compound  symmetry  case  experimental value  theory  remark  result
epsilon-InSe  #187  neutral H interstitial defect (H_{i}), biaxially strained by -2% in the (0001) plane, supercell of 32 atoms, indium-rich  -  PBE+D4  doubtful: it includes the strain energy of another functional's geometry  formation enthalpy 1.5 eV
Ga4TeSe2S  P2/m  sheet, 1 layer  -  HSE06@PBE  doubtful  electron affinity 3.8 eV
CoCu3  Pmmm  (110) surface, 8.1 Å film  -  BLYP  -  work function 4.5 eV
InAl2N3  -  (11-20) film, thickness ≈ 10 Å, indices referred to the ordered cell, Y substituted for the outermost In  -  DFT-PBEsol  -  electron affinity 2.6 eV
GeAsSe  Pnna  sheet, 3 layers  -  vdW-DF-cx  -  calculated band gap 1.5 eV
ordered Zr0.5Ti0.5  #164  (10-10) surface, 5.3 Å thick film  -  optB86b-vdW  doubtful: it includes the strain energy of another functional's geometry  surface energy 1.9 J m-2
SnTi2O6  C2  Sb substituting for Ti, 1 in 8  -  DFT-r2SCAN  -  net spin magnetisation per cell 1 Bohr magnetons; largest single-site spin moment (m_max) 0.158 Bohr magnetons
ordered Ge0.8Si0.2  #12  (100) surface, 17.1 Å thick hydrogen-passivated film  -  DFT (LDA)  -  z_max − z_min of the non-H nuclei in the slab 15.86 Å; minimum interatomic distance excluding H atoms 2.370 Å
InGa2Sb3  #8  (010) surface, 13.5 Å thick film  -  DFT-r2SCAN  -  electron affinity 4.0 eV
HfO2  #137  (100) surface, 10.8 Å thick film  -  DFT-PBE  -  ionization potential 5.8 eV
ordered Sn0.25Ge0.25Si0.5O2  #1  -  -  DFT-PBE  -  calculated band gap 3.2 eV
Pd  Fm-3m  (110) surface, 9.6 Å film  work function 5.07 eV ((110) face, from a review of measurements)  optB88-vdW  -  work function 5.2 eV
InVO3  #148  -  -  PET-OMat-S (machine-learned potential)  -  bulk elastic modulus 17 GPa
ordered Ge0.375Si0.625  #160  neutral interstitial Ge (Ge_{i}), cell size N_atoms = 32  -  DFT-PBE  -  maximum host-atom displacement 2.961 Å
BiSb3S3Te3  -  neutral S-on-Te antisite (STe) (site 1 of 3) in a sheet, 20-atom cell, chemical potentials of the pure elements  -  SevenNet-0 (machine-learned potential)  -  formation enthalpy -0.1 eV
Hf2TiN3  #164  neutral vacant Hf site (VHf), cell size N_atoms = 24  -  DFT-PBEsol  -  average outward displacement of the defect's nearest neighbors 0.073 Å; maximum host-atom displacement 0.121 Å